Calculated properties

PBE+D3(BJ) predicts that hexagonal tungsten molybdenum rhenium sulfide W2MoReS8 (P-6m2) (+2% biaxial strain in the (0001) plane) has an ε_⊥ (normal to the (0001) plane) of -0.856 %. PBE+D3(BJ) predicts that hexagonal I2 In1 P2 V1 (P-6m2) has a unit cell dimension a of 3.764 Å, a cell length c of 12.30 Å, a density ρ of 5.300 g/cm³, a mean nearest-neighbour distance of 2.671 Å, a shortest center-to-vertex distance in the V coordination polyhedron of 2.435 Å and a distance from V to its farthest first-shell neighbor of 2.435 Å. DFT-PBE gives monoclinic ordered NiGe0.25Si0.75 (Pm) (-0.8% uniaxial strain along [001]) a mean atomic volume of 13 Å³ per atom. HSEsol gives trigonal O2 Se1 Sr3 (P-3m1) a computed E_g^dir of 2.732 eV. DFT (LDA) gives Sr2Hg4TlIn (R-3m) (-2.4% uniaxial strain along [0001]) a density of states N(E) averaged over approximately E_F ± 0.2 eV of 0.469 states/eV per atom. hybrid DFT (HSE06) predicts that orthorhombic scandium niobium oxide ScNbO4 (Cmmm) has a computed bandgap of 3.6 eV. When ScNbO4 (monoclinic wolframite-type, P2/c) is measured, the band gap is 4.8 eV (powder, UV-vis diffuse reflectance). PET-OMat-S (machine-learned potential) gives wurtzite AlAs (P63mc) (on the lattice of GaAs) a Voigt–Reuss–Hill shear modulus of 40.99 GPa, a Hill-averaged Young's modulus of 101.7 GPa, a single-crystal elastic constant C11 of 125.8 GPa, a single-crystal elastic constant C12 of 42.82 GPa, a single-crystal elastic constant C13 of 28.43 GPa and a single-crystal elastic constant C33 of 137.9 GPa. Experiment gives unstrained AlAs (F-43m) a shear modulus of 44 GPa and a Young's modulus of 116 GPa. DFT-PBEsol predicts that orthorhombic nickel gallium arsenide Ni2GaAs (Pmc21) (+2% biaxial strain in the (001) plane) has a distance from Ga to its farthest first-shell neighbor of 2.529 Å and an ε_⊥ (normal to the (001) plane) of -2.324 %.